r²SCAN+rVV10 predicts that Ga2Se2Te (R-3m, no. 166) (under biaxial strain of -0.5% in the (0001) plane) has a volume per atom of 23.5 A^3/atom. Experiment gives unstrained Ga2Se2Te (I41md) a volume of 28.26 Å³/atom (diffraction).